optB88-vdW predicts that an ultrathin sheet of monoclinic TaWS₂Se₂ (space group Cm, No. 8) (2-layer) (remark: doubtful) has a work function of 5.98 eV.
HSE06 hybrid DFT predicts that the (100) surface plane of orthorhombic TaVWSi₆ (space group Fmm2, No. 42) (9.1 Å thick film) has an electronic density of states near the Fermi level (within about 0.2 eV) of 0.343 states/eV per atom.
HSE06 hybrid DFT predicts that a neutral v(O) center (next to 1 Ru) in rhombohedral Y₆RuO₁₂ (space group R3̄, No. 148) (cell size N_atoms = 38) has a total magnetic moment per cell of 6 Bohr magnetons and a maximum spin magnetic moment on a single atom of 1.940 Bohr magnetons.
HSE06 hybrid DFT predicts that a Se(S) center (site 3 of 4) in monoclinic Ca₂GeS₄ (space group P2₁, No. 4) (1 out of 16) has a unit-cell parameter a of 6.569 Å, a cell parameter along the b axis of 6.776 Å, a c-axis length of 7.717 Å, an average distance from the impurity site to its closest neighbour of 2.321 Å and a relative change in volume per atom of 0.801 %.
r2SCAN meta-GGA predicts that the (110) surface plane of orthorhombic Ag₂GeSbS₄ (space group Pmn2₁, No. 31) (10.3 Å thick film) has a mean NN distance of 2.345 Å, a slab thickness between the outermost nuclei of 10.32 Å and a closest atom–atom distance of 2.186 Å.
rVV10 predicts that a neutral W(Mo) center (next to 4 S and 2 Te) in monoclinic ordered W₀.₅Mo₀.₅S₁.₂₅Te₀.₇₅ (space group Pm, No. 6) (24-atom simulation cell, with respect to the elemental phases) has a formation energy E_f of 0.37 eV.
DFT (PBEsol) predicts that the (100) surface plane of tetragonal HfPtNiZn (space group I4̄m2, No. 119) (4.0 Å thick film) has an E_surf of 1.98 J/m².
PET-MAD-S 1.6 (machine-learned potential) predicts that the (100) surface plane of orthorhombic NaSr₃Sb₂H (space group Immm, No. 71) (11.8 Å thick film) has an E_surf of 0.95 J/m².
HISS predicts that an As(P) center (next to 1 Si) in triclinic ZrSiP₂ (space group P1, No. 1) (1 out of 14) has an electronic density of states near the Fermi level (within about 0.4 eV) of 0.047 states/eV per atom.
HSE06 hybrid DFT gives the (112̄0) surface plane of trigonal MgYCuP₂ (space group P3m1, No. 156) (4.0 Å thick film) a computed bandgap energy of 1.98 eV.
DFT (PBEsol) predicts that the (010) surface plane of monoclinic ordered Mg₀.₂₅Zn₀.₇₅S (space group Cm, No. 8) (5.8 Å thick film) has an E_vac − E_CBM of 3.33 eV.
DFT-LDA predicts that the (110) surface of Mg2NiAg (space group P4/mmm) (10.8 Å film) (remark: doubtful: it includes the strain energy of another functional's geometry) has an E_surf of 1.23 J/m².
DFT-LDA gives Al5PSb4 (space group I-4) (remark: doubtful: it includes the strain energy of another functional's geometry) a formation energy from the elements of -0.21 eV atom⁻¹.
AK13 predicts that As substituting for Al in Ca4Al6O13 (space group I-43m) (8.33% As) has a computed largest eigenvalue gap in the neighborhood of the Fermi level of 4.978 eV and a computed ε(lowest unoccupied) − ε(highest occupied) of 4.978 eV.
DFT (PBEsol) gives a neutral Inᵢ center in trigonal La₃RhPt₂In₃ (space group P31m, No. 157) (27-atom simulation cell, with respect to the elemental phases) (remark: doubtful: a label or description may not fit the structure that was computed) a formation energy E_f of 2.44 eV.
N12 predicts that a Mg(Ag) center in tetragonal Y₂Pd₅Ag (space group I4/mmm, No. 139) (1 out of 4) (remark: doubtful: it includes the strain energy of another functional's geometry) has a substitution energy E_sub of 0.04 eV.
r2SCAN meta-GGA predicts that a Cs(Rb) center (8-fold site) in rhombohedral Rb₄CdCl₆ (space group R3̄c, No. 167) (1 out of 16) has a substitution energy E_sub of -0.05 eV.
DFT (PBEsol) gives the (110) surface plane of tetragonal CoCu₃Al (space group I4mm, No. 107) (5.6 Å thick film) a work function of 4.67 eV.
HISS predicts that a neutral Cr(Zn) center (3-fold site) in triclinic CrZnSF₅ (space group P1, No. 1) (cell size N_atoms = 32) has a computed largest eigenvalue gap in the neighborhood of the Fermi level of 2.519 eV, a computed ε(lowest unoccupied) − ε(highest occupied) of 2.519 eV, a total magnetic moment per cell of 14 Bohr magnetons and a maximum spin magnetic moment on a single atom of 2.732 Bohr magnetons.
As measured, undoped MgWO4 (wolframite, monoclinic, P2/c) has a band gap of 4.06 eV. HSEsol gives Y substituting for W in wolframite-type MgWO4 (space group P2/c) (1 in 8) a computed largest eigenvalue gap in the neighborhood of the Fermi level of 2.304 eV, a computed ε(lowest unoccupied) − ε(highest occupied) of 1.831 eV, a total magnetic moment per cell of 1 Bohr magnetons and a maximum spin magnetic moment on a single atom of 0.799 Bohr magnetons.
rVV10 predicts that a neutral v(Al) center (12-fold site) in triclinic AgGa₄Al₃ (space group P1̄, No. 2) (32-atom simulation cell, with respect to the elemental phases) (remark: doubtful: it includes the strain energy of another functional's geometry) has a formation energy E_f of -0.13 eV.
mBEEF gives Cu10Hg4AlGa (space group Cmmm) (remark: doubtful: it includes the strain energy of another functional's geometry) a formation energy from the elements of 0.01 eV atom⁻¹.
PET-OMat-S (machine-learned potential) predicts that rhombohedral Ni₂CuSn₄ (space group R3̄m, No. 166) (remark: without LO-TO splitting) has a highest optical phonon frequency at Γ of 219 cm⁻¹.
vdW-DF3-opt2 gives an Al(In) center in cubic SrPt₄In (space group F4̄3m, No. 216) (1 out of 4) an electronic density of states near the Fermi level (within about 0.4 eV) of 0.457 states/eV per atom.
Hartree-Fock predicts that an In(Mn) center (next to 3 Br and 3 Cl) in monoclinic ordered MnClBr₀.₅I₀.₅ (space group Cm, No. 8) (1 out of 8) has a total magnetic moment per cell of 4 Bohr magnetons and a maximum spin magnetic moment on a single atom of 4.790 Bohr magnetons.
DFT-LDA gives the (100) surface of CsNaPo (space group P4/nmm) (5.4 Å film) (remark: doubtful: the pseudopotential, basis or grid may have caused an error) a computed lowest direct band-gap energy E_dir of 1.847 eV.
PET-OMat-S (machine-learned potential) gives the (110) surface plane of tetragonal IrRhCoAl₃ (space group P4mm, No. 99) (4.2 Å thick film) an E_surf of 1.98 J/m².
r2SCAN meta-GGA predicts that a neutral Sr-on-Sn antisite (site 2 of 3) in Sr2MgGa3Sn4 (space group P-4m2) (30-atom cell, from the pure elements) has a formation energy E_f of -0.03 eV.
rMS-RPBEl predicts that hexagonal Ti₄AuC₂As (space group P6̄m2, No. 187) has an electronic density of states near the Fermi level (within about 0.2 eV) of 0.686 states/eV per atom.
r2SCAN+rVV10 gives the (110) surface plane of cubic MnRuIrGe (space group F4̄3m, No. 216) (6.3 Å thick film) a net magnetic moment μ of 0.90 μB per atom.
revTPSS predicts that an As(Si) center (next to 3 Ge and 1 Si) in trigonal Ge₂Si (space group P3̄m1, No. 164) (1 out of 12) has a computed ε(lowest unoccupied) − ε(highest occupied) of 0.000 eV.
DFT (PBEsol) gives rhombohedral BaPdAgZn (space group R3m, No. 160) (remark: without LO-TO splitting) a highest optical phonon frequency at Γ of 185 cm⁻¹.